Computed values

GGA-PBE predicts that In3GaSbAs3 (Pm) has a V/N of 29.7 Å^3/atom. GGA-PBEsol predicts that GeGa2Te4 (I-4m2) (at 3 GPa) has a V/N of 25.1 Å^3/atom. GGA-PBE gives Zr₂Ti₃N₅ (R3̄m) a V/N of 10.6 Å^3/atom. GGA-PBEsol gives Y3ScO6 (P3m1) a V/N of 12.7 Å^3/atom. optB88-vdW predicts that α-MgCl2 (R-3m) has a V/N of 22.5 Å^3/atom. Experimentally, it has a volume of 21.88 Å³/atom (diffraction). DFT-LDA predicts that Mn₂NiCo (C2/m) (at 7.5 GPa) has a V/N of 9.7 Å^3/atom. PET-MAD-S 1.6 (machine-learned potential) predicts that InGaAlN₃ (Cm) has a V/N of 12.3 Å^3/atom. GFN1-xTB (tight binding) predicts that In₂GaAl₂P₅ (Cm) has a V/N of 23.3 Å^3/atom. PET-MAD-S 1.6 (machine-learned potential) predicts that CsKY₂Cd₂N₄ (I4̄2m) has a V/N of 23.9 Å^3/atom. SevenNet-l3i5 (machine-learned potential) predicts that CaAl₂TiO₆ (I4̄2m) has a V/N of 9.7 Å^3/atom. MACE-MPA-0 (machine-learned potential) gives In2Al5AsSb4P2 (Cm) (+1% uniaxial strain along [100]) a V/N of 27.4 Å^3/atom. PBE+U predicts that LiCoMoO₄ (P4₁22) has a V/N of 11.2 Å^3/atom.